Computed values

| crystal | space group | case | method | remark | result | experiment |
|---|---|---|---|---|---|---|
| Ta3Ti5 | No. 123 | - | DFT (r2SCAN) | - | calculated band gap 0.00 eV | - |
| Ti6AgSn2 | No. 189 | - | PBEsol+DMFT | - | largest lasting moment of a d shell in the paramagnet 0.266 μB; largest instantaneous moment of a d shell 1.704 μB; mass enhancement of the quasiparticles 1.296 | - |
| ordered Mg0.25Cd0.25Zn0.5O | No. 111 | - | DFT (PBEsol) | - | calculated smallest direct gap 0.764 eV | - |
| ordered Zr0.5Ti0.5VN | No. 6 | - | DFT (r2SCAN) | - | electron-phonon coupling constant λ 0.419; electrons' mean free path at 300 K 3.530 nm | - |
| KScIn2I5Cl | No. 1 | - | DFT (LDA) | - | hole mass (harmonic mean over directions) 2.343 m_e | - |
| Co3Al2Ga | P-3m1 | - | PET-OMAD-S (machine-learned potential) | - | volume 11.3 Å³/atom | - |
| ScCu4In | F-43m | +1.6% uniaxial strain along [001] | DFT (PBEsol) | - | lowest optical phonon at the zone centre (negative if imaginary) 102.6 cm⁻¹ | - |
| zircon-type DyVO4 | - | - | DFT (r2SCAN) | - | volume 13.3 Å³/atom | volume 13.34 Å³/atom (diffraction) |
| Al3PAs2 | P63mc | -1% uniaxial strain along [1-100] | DFT (r2SCAN) | - | energy relative to the unstrained cell 0.870 meV/atom; uniaxial stress, positive in tension -1.255 GPa | - |
| ordered Ge0.5Sn2.5C | No. 25 | - | DFT (r2SCAN) | - | density 6.166 g/cm³; mean distance to the nearest neighbour 2.429 Å; lattice constant a 3.463 Å; lattice constant b 3.519 Å; lattice constant c 15.25 Å; mean distance from the Sn site to its first shell of neighbours 2.681 Å | - |
| MgAg4Sn | No. 216 | - | rSCAN | doubtful: it includes the strain energy of another functional's geometry | energy of formation -0.01 eV/atom | - |
| GaAlNP | No. 156 | - | rSCAN | - | volume 15.2 Å³/atom | - |